Computed values

Q: What does r²SCAN give for orthorhombic LaP3O9 in C222_1?
A: The modulus of rigidity is 26 GPa and the Young's modulus is 70 GPa.

Q: What does r²SCAN give for a (011)-oriented surface of orthorhombic erbium rhodium germanide ErRh3Ge2 in Imma?
A: The surface energy γ is 1.83 J m⁻².

Task: estimate the r²SCAN result for Ti2V3CrB2C4 in Amm2.
Answer: B0 271 GPa

Q: What does r²SCAN give for a (120)-oriented surface of orthorhombic BeGeN2 in Pna2_1?
A: The surface energy γ is 2.09 J m⁻².

Task: estimate the HSE result for Sc3Ga5O12 in Ia-3d.
Answer: computed direct gap Eg^dir 5.45 eV

Q: What does r²SCAN give for cubic molybdenum technetium germanide MoTc2Ge in Fm-3m?
A: The ΔEf is -0.10 eV atom⁻¹.

Task: estimate the r2SCAN+U result for triclinic NiTi7V7O24(PO4) in P1.
Answer: mean atomic volume 12.1 A^3/atom

Q: What does r²SCAN give for K2NaCuGeSi3 in Pmn21?
A: The magnetization M is 0.00 Bohr magnetons per atom.

Q: What does r²SCAN give for hexagonal MgBeSi2C3 in P6_3/mmc?
A: The crystallographic density Dx is 3.09 g/cm^3, the energy above the lowest-energy combination of other phases is 93 meV/atom and the crystal binding energy relative to isolated atoms is 5.52 eV atom⁻¹.

Q: What does r2SCAN+rVV10 give for trigonal ZnGa2Ge2Te2S in P-3m1?
A: The B0 is 36 GPa.

Q: What does GGA-PBEsol give for BGO (Bi4Ge3O12)?
A: The magnetization M is 0.00 Bohr magnetons per atom.

Task: estimate the r2SCAN+rVV10 result for rhombohedral Yb5Te4S in R-3m.
Answer: magnetization M 0.00 Bohr magnetons per atom

Q: What does r2SCAN+rVV10 give for cubic Cu6Sn4Si6P12S in I-43m?
A: The energy above the lowest-energy combination of other phases is 28 meV/atom.

Q: What does r²SCAN give for hexagonal dysprosium nickel boride Dy3Ni7B2 in P6_3/mmc?
A: The mean atomic volume is 12.9 A^3/atom.
When Dy3Ni7B2 (P63/mmc) is measured, the volume is 13.33 Å³/atom (diffraction).

Task: estimate the r²SCAN result for CsZr2As2N in I4/mmm.
Answer: ΔEf -1.15 eV atom⁻¹

Q: What does r²SCAN give for cubic scandium titanium tantalum carbide Sc12Ti12Ta8C31 in Pm-3m?
A: The B0 is 238 GPa.